At the rVV10 level, ZrRuCl₆ [#157] shows an energy of formation of -1.47 eV/atom.

According to PBEsol, NaLiAg₂HfS₄ [#111] (-1% biaxial strain parallel to (001)) has an energy relative to the unstrained cell of 1.227 meV/atom and a mean in-plane stress, positive in tension of -0.830 GPa.

At the PBEsol on HSE06 bands + spin-orbit coupling level, GaBNAs [#187] (-0.5% biaxial strain parallel to (0001)) shows an electron mobility at 300 K (mean over directions) of 1464 cm²/(V s), an electron mobility at 300 K (in the strained plane, on average) of 2089 cm²/(V s), an electron mobility at 300 K (normal to the strained plane) of 214.8 cm²/(V s), a hole mobility at 300 K (mean over directions) of 688.1 cm²/(V s), a hole mobility at 300 K (in the strained plane, on average) of 989.0 cm²/(V s) and a hole mobility at 300 K (normal to the strained plane) of 86.24 cm²/(V s).

At the r²SCAN level, In₃AlNAs₃ [#25] (at a pressure of 2 GPa) shows a volume of 22.3 Å³/atom.

At the MACE-MPA-0 (machine-learned potential) level, Ta₄AlGa₃B₄ [#8] shows a bulk modulus of 201 GPa.

According to LDA, MgCdZn₂S₃Se [#8] has a volume of 21.4 Å³/atom.

At the r2SCAN+SOC level, ZrTiZnGa [I-4m2] shows a volume of 16.9 Å³/atom.

According to HSE06, NiAu2 [I4/mmm] has a bulk modulus of 160 GPa.

At the vdW-DF-cx level, SnSe₂ [#166] (at a pressure of 4.5 GPa) shows a volume of 24.1 Å³/atom. In the lab, SnSe2 (P-3m1) at ambient pressure shows a volume of 25.64 Å³/atom (diffraction).

At the LDA level, B4 MgSe ([112̄0] axis strained uniaxially by +0.75%) shows a volume of 25.4 Å³/atom.

At the r²SCAN level, w-AlN (-0.75% biaxial strain parallel to (112̄0)) shows a lowest optical phonon at the zone centre (negative if imaginary) of 249.3 cm⁻¹, a mean lattice thermal conductivity at 300 K of 348.5 W/(m K), a lattice thermal conductivity across the c axis at 300 K of 359.8 W/(m K), a lattice thermal conductivity along the c axis at 300 K of 325.7 W/(m K) and a mean lattice thermal conductivity at 300 K with a single isotope of each element of 348.9 W/(m K). In the lab, unstrained AlN (2H, P63mc) shows a thermal conductivity of 2.85 W/(cm K). In the lab, unstrained AlN (P63mc) shows a thermal conductivity of 285 W/(m K) (300 K). In the lab, unstrained AlN (wurtzite, P63mc) shows a thermal conductivity of 2.85 W/(cm K) (300 K, highest measured value).

According to PBEsol, BiMoN₃ [#63] (-3% biaxial strain parallel to (001)) (remark: without LO-TO splitting) has a top optical phonon of 868 cm-1.

According to HSE06, In₂TiF₆ [#12] has a calculated band gap of 2.11 eV.

At the HSE12s level, Ge₃Si₅ [#160] ([0001] axis strained uniaxially by +0.8%) shows a lowest optical phonon at the zone centre (negative if imaginary) of 66.63 cm⁻¹.

At the PBEsol on HSE06 bands + spin-orbit coupling level, TiSiC2 [P-4m2] (-1% uniaxial strain along [110]) shows a hole mobility at 300 K (mean over directions) of 152.9 cm²/(V s), a hole mobility at 300 K (along the stress) of 79.19 cm²/(V s) and a hole mobility at 300 K (across the stress, on average) of 189.8 cm²/(V s).

According to HSE06, Sc₃As₂ [#166] has a calculated band gap of 0.00 eV.

At the r²SCAN level, beta-Ga₂Se₃ (+1.6% biaxial strain parallel to (001)) shows a volume of 25.9 Å³/atom. In experiments on unstrained Ga2Se3 (Cc), the volume is 24.56 Å³/atom (diffraction).

According to r²SCAN, Ag₃AuSe₂ [#167] has a mean electron mass of 0.22 m_e.

At the PBEsol+D3(BJ)-ATM level, Al₂Se₅ [#87] (-0.5% biaxial strain parallel to (001)) shows a volume of 22.0 Å³/atom.

According to PBEsol+DMFT, TiHfZn4 [F-43m] has a largest lasting moment of a d shell in the paramagnet of 1.065 μB, a largest instantaneous moment of a d shell of 1.946 μB and a mass enhancement of the quasiparticles of 1.648.

At the r²SCAN level, MnGa₄ [#229] (+1% biaxial strain parallel to (001)) shows a volume of 17.5 Å³/atom.

According to HSE06+D3(BJ), orthorhombic CuTe (+3% biaxial strain parallel to (001)) has a calculated band gap of 0.00 eV.

According to HISS, BaScAl [#129] has a calculated band gap of 0.00 eV.

At the PBEsol level, WMoAl₂ [#6] (remark: without LO-TO splitting) shows a top optical phonon of 384 cm-1.

At the HSE06 level, LaZr2Ir2 [I4/mmm] (at 3 GPa) shows a density of states within about 0.2 eV of the Fermi level of 0.608 states/eV per atom.

At the M05 level, Ga3AlN3P [R3m] (-1% biaxial strain in the (0001) plane) shows a calculated band gap of 1.69 eV.

According to PBEsol, HfZrSnN [#187] has an energy of formation of -1.22 eV/atom.

At the PBEsol level, Zr2GaN [P63/mmc] (on the lattice of Ti2GaN) shows a density of states within about 0.2 eV of the Fermi level of 0.258 states/eV per atom.

At the RS-DDH level, BaSrScNbO₆ [#8] (-0.5% biaxial strain parallel to (001)) shows a calculated band gap of 4.88 eV.

At the LDA level, KRbAg2O4 [Amm2] (remark: doubtful) shows a hole mass (harmonic mean over directions) of 6.022 m_e.

According to r2SCAN+rVV10, AgCu₆Ge [#187] has a volume of 12.5 Å³/atom.

According to HISS, TaIrRuAl [R3m] has a calculated band gap of 0.00 eV.